DFT results

Within MACE-MPA-0 (machine-learned potential), akimotoite (MgSiO<sub>3</sub>) (-1.5% biaxial strain in the (0001) plane) is found to have a wavenumber of the lowest-lying optical phonon at the Brillouin zone centre (negative if imaginary) of 270.6 cm⁻¹.
Within DFT (LDA), Pd2Si [P63/mmc] (at 6 GPa) is found to have an electronic density of states near the Fermi level (within about 0.2 eV) of 0.455 states/eV per atom.
Within DFT (PBE), a two-dimensional crystal of SnSe<sub>2</sub> (tin selenide) (-1.2% biaxial strain in its plane) is found to have an average nearest-neighbor distance of 2.732 angstrom, a geometric thickness (center to center of the outermost atoms) of 3.222 angstrom, a minimum distance from Sn to its nearest neighbors of 2.732 angstrom and a maximum first-shell Sn–neighbour separation r<sub>max</sub> of 2.732 angstrom.
Within PW91, RuCoNi<sub>2</sub>Si<sub>8</sub> (ruthenium cobalt nickel silicide) [No. 99] (remark: doubtful: it includes the strain energy of another functional's geometry) is found to have an E<sub>f</sub> of -0.32 eV per atom.
Within MACE-MPA-0 (machine-learned potential), LiCuBi<sub>2</sub>S<sub>6</sub> (lithium copper bismuth sulfide) [No. 146] is found to have a volume of 21.7 Å³ per atom.
Cu4NF [P-43m] was studied in SevenNet-l3i5 (machine-learned potential), where its wavenumber of the lowest-lying optical phonon at the Brillouin zone centre (negative if imaginary) equals -94.26 cm⁻¹.
L10 CoNi [P4/mmm] was studied in DFT (r2SCAN), where its wavenumber of the lowest-lying optical phonon at the Brillouin zone centre (negative if imaginary) equals 190.5 cm⁻¹.
As measured, ZrFe2 (Fd-3m) has an ordered moment of 2.11 μB (for Fe, leaving out a diffuse negative magnetisation, at 4.2 K, by polarised neutron diffraction, on a single crystal). cubic Laves phase ZrFe<sub>2</sub> was studied in DFT (PBEsol), where its electronic density of states near the Fermi level (within about 0.2 eV) equals 0.847 states/eV per atom, its spin polarization P close to the Fermi level equals -14.38 % and its largest local spin magnetic moment μ<sub>spin</sub> equals 1.737 μB.
Within MACE-MPA-0 (machine-learned potential), LiNbO3-type LiTaO<sub>3</sub> is found to have a wavenumber of the lowest-lying optical phonon at the Brillouin zone centre (negative if imaginary) of 132.4 cm⁻¹.
AgCuAl<sub>2</sub> intermetallic [No. 10] (+1.2% biaxial strain in the (001) plane) was studied in rev-vdW-DF2, where its volume equals 15.3 Å³ per atom.
Y<sub>3</sub>Al<sub>2</sub>BN<sub>6</sub> [No. 156] was studied in LAK, where its volume equals 13.9 Å³ per atom.
In experiments on P (Cmce) at ambient pressure, the volume is 19.03 Å³/atom (293 K, diffraction). Within optB86b-vdW, P [Cmce] (at 2 GPa) is found to have a volume of 17.9 Å³ per atom.
LaIn2BO6 [R32] was studied in vdW-DF-C09 (remark: doubtful: it includes the strain energy of another functional's geometry), where its E<sub>f</sub> equals -2.10 eV per atom.
Hf<sub>4</sub>Ir<sub>7</sub>Co intermetallic [No. 12] was studied in RPBE (remark: doubtful: it includes the strain energy of another functional's geometry), where its E<sub>f</sub> equals -0.63 eV per atom.
Within DFT (PBE), CuAs<sub>2</sub> (copper arsenide) [No. 58] is found to have a volume of 18.4 Å³ per atom.
Hf<sub>3</sub>ZrO<sub>8</sub> (hafnium zirconium oxide) [No. 65] (at 10 GPa) was studied in PBE0@PBE, where its calculated bandgap energy equals 6.23 eV.
In experiments on SbNbO4 (Pna21) at ambient pressure, the band gap is 3.1 eV (powder, diffuse reflectance). Within DFT (PBE), SbNbO<sub>4</sub> [No. 65] (at 8 GPa) is found to have a calculated min. direct gap of 0.488 eV.
Experimentally, unstrained GeO2 (P42/mnm) has a static permittivity of 14.5 (single crystal, in the basal plane, infrared reflectance). rutile GeO2 [P42/mnm] (+1% uniaxial strain along [100]) was studied in DFT (PBEsol), where its static k value equals 14.1.
Within HSEsol, Ge<sub>3</sub>Si [No. 186] is found to have a calculated bandgap energy of 0.83 eV.
In experiments on Fe (Im-3m), the saturation moment per atom is 2.22 μB (from saturation magnetisation). Within DFT (LDA), bcc Fe [Im-3m] is found to have a total magnetic moment per atom of 2.11 Bohr magnetons per atom.
Within PBE+U, AgMn<sub>3</sub>F<sub>10</sub> (silver manganese fluoride) [No. 70] is found to have a total magnetic moment per atom of 0.86 Bohr magnetons per atom.
Within DFT (LDA), Zr<sub>2</sub>InBiTe<sub>2</sub> (zirconium indium bismuth telluride) [No. 115] (remark: doubtful) is found to have an electronic density of states near the Fermi level (within about 0.2 eV) of 0.242 states/eV per atom.
Within revTPSS, Na<sub>2</sub>HCl [No. 166] (+2% biaxial strain in the (0001) plane) is found to have an E<sub>strain</sub> of 1.866 meV per atom and a ⟨σ<sub>∥</sub>⟩ (tension positive) of 0.914 GPa.
Within MACE-MPA-0 (machine-learned potential), Cu4In3ScO8 [P2/m] is found to have a volume of 14.1 Å³ per atom.